Calculated properties

Q: What does MACE-MPA-0 (machine-learned potential) give for ordered Sr0.5Ca0.5O in P4/mmm, no. 123?
A: The atomic volume is 15.9 Å3/atom.

Q: What does HSE give for rock-salt BaO in Fm-3m (+1.6% uniaxial strain along [001])?
A: The atomic volume is 21.3 Å3/atom.

Task: estimate the r²SCAN result for Ta3In in P4/mmm, no. 123 (+2.4% biaxial strain in the (100) plane).
Answer: atomic volume 19.2 Å3/atom

Task: estimate the GGA-PBEsol result for Sb3GaN2As2 in Cmm2, no. 35.
Answer: atomic volume 21.2 Å3/atom

Q: What does PET-OMAD-S (machine-learned potential) give for Si3C2 in Cm?
A: The atomic volume is 11.8 Å3/atom.

Task: estimate the r2SCAN-L result for L12 TiPd3.
Answer: atomic volume 15.0 Å3/atom
Measurements on it find a volume of 13.94 Å³/atom (diffraction).

Task: estimate the LDA result for AgNi2Sn in P4/mmm, no. 123.
Answer: atomic volume 13.8 Å3/atom

Q: What does SevenNet-0 (machine-learned potential) give for LiCuGa2Se2S2 in C2?
A: The atomic volume is 21.3 Å3/atom.